When CN2NbTa2 [P3m1] is calculated with PBEsol, the B0 is 333 GPa.
When neutral carbon on the selenium site in CSe3Te4Y8 [R-3m] (32-atom host supercell, chemical potentials taken from the elemental phases) is calculated with PBEsol, the energy of formation is 2.7 eV.
When AlB2-type CrB2 [P6/mmm] is calculated with PBEsol, the computed band gap Eg is 0.0 eV. As measured, CrB2 (P6/mmm) has a band gap of 0 eV (a metal, no gap).
When a gold substitutional on gallium in α-Ga2O3 (substituted fraction x = 1/16) is calculated with MACE-MPA-0+D3(BJ) (machine-learned potential), the substitution energy E_sub is 6.7 eV.
We ran PET-OMAD-S (machine-learned potential) on LaRhSr2 [R3m] and found that its elastic stiffness coefficient c44 is 4.58 GPa, its polycrystalline Poisson's ratio ν (Hill average) is 0.273, its aggregate compressional wave velocity VP is 2.408 km s⁻¹, its polycrystalline transverse sound velocity is 1.345 km s⁻¹ and its θD^el is 131.4 K.
We ran r²SCAN on a neutral N vacancy in TaNbCN [P63mc] (32-atom cell) and found that its average nearest-neighbor outward relaxation at the defect site is 0.047 Å and its largest atomic shift in the host crystal is 0.060 Å.
We ran WC on the AgAuSc(100) surface [P4/nmm] (film thickness 8.8 Å) and found that its computed band gap Eg is 0.0 eV.
We ran PBEsol on a zinc substitutional on magnesium in Cu2Ga2MgSr [C2/m] (substituted fraction x = 1/4) and found that its density of states within about 0.4 eV of the Fermi energy is 0.393 states/eV per atom.
We ran r²SCAN on a (010) surface slab of Cu2NiTi (about 8 Å thick, orientation given in the ordered crystal's axes, with silver in place of the outermost copper) and found that its work function is 4.3 eV.
When Pd substituting for Au (13-fold site) in Ni3Au4 [I4/mmm] (1 in 20) is calculated with r²SCAN, the density of states within about 0.4 eV of the Fermi energy is 0.774 states/eV per atom, the electron spin polarization in an energy window around EF is -61.56 %, the total spin magnetic moment of the cell is 10.34 Bohr magnetons and the maximum spin magnetic moment on a single atom is 0.800 Bohr magnetons.
When As3BGa3N [Cm] is calculated with r²SCAN, the heat of formation is -0.1 eV atom⁻¹.
We ran r2SCAN+rVV10 on the (110) surface of TiNbMnRu [P4mm] (10.7 Å film) and found that its work function is 4.6 eV.
When IrO4Rb4 [C2/m] is calculated with HSE06, the computed maximum bandgap in the neighbourhood of the Fermi energy is 2.251 eV, the computed energy gap between occupied and unoccupied states is 2.251 eV and the maximum spin magnetic moment on a single atom is 1.438 Bohr magnetons.
We ran MS-B86bl on the neutral barium self-interstitial in Ba3Ge2Te6 [I4/mmm] (33-site supercell) (remark: doubtful: the average over energy may be far from the value at the Fermi level itself, and can even change the other way) and found that its density of states within about 0.4 eV of the Fermi energy is 0.216 states/eV per atom.
We ran r2SCAN+rVV10 on an iron substitutional on iridium (site 1 of 2) in Ir3NiSc4 [I4/mmm] (substituted fraction x = 1/12) (remark: doubtful: it includes the strain energy of another functional's geometry) and found that its substitution energy E_sub is 2.6 eV.
When In3GaAl4N6P2 [Cm] is calculated with PBEsol, the heat of formation is -0.5 eV atom⁻¹.
We ran r²SCAN on CoCuFeGe2 [Pmma] and found that its heat of formation is 0.0 eV atom⁻¹.
When a neutral vacancy on the copper sublattice in ordered Sr0.5Ca0.5CuP [P-3m1] (24-atom host supercell, chemical potentials taken from the elemental phases) is calculated with PET-OMat-S (machine-learned potential), the energy of formation is 0.7 eV.
We ran HSE06 on a gold substitutional on silver (next to 2 Ag, 6 Al, 2 Mo and 2 Nb) in Ag2Al4MoNb [Pmm2] (substituted fraction x = 1/8) and found that its density of states within about 0.4 eV of the Fermi energy is 0.496 states/eV per atom.
When Pt4Sb4Zr3 [I-42m] is calculated with HSE06, the computed maximum bandgap in the neighbourhood of the Fermi energy is 1.430 eV and the computed energy gap between occupied and unoccupied states is 1.430 eV.
When the HfNiRhZn(100) surface [I-4m2] (film thickness 8.1 Å) is calculated with HSE06, the work function is 4.2 eV.
We ran HSE12 on a germanium substitutional on silicon in Nb3Si2 [P4/mbm] (substituted fraction x = 1/12) and found that its density of states within about 0.4 eV of the Fermi energy is 0.398 states/eV per atom.
When the (100) surface of TiPd3 [I4/mmm] (5.8 Å film) is calculated with HSE06 (remark: doubtful: it includes the strain energy of another functional's geometry), the specific surface energy is 1.9 J/m^2.
We ran r²SCAN on a (100) surface slab of GaInN3Y (film thickness ~11 Å, plane indexed on the ordered lattice) and found that its electron affinity (EA) is 4.3 eV.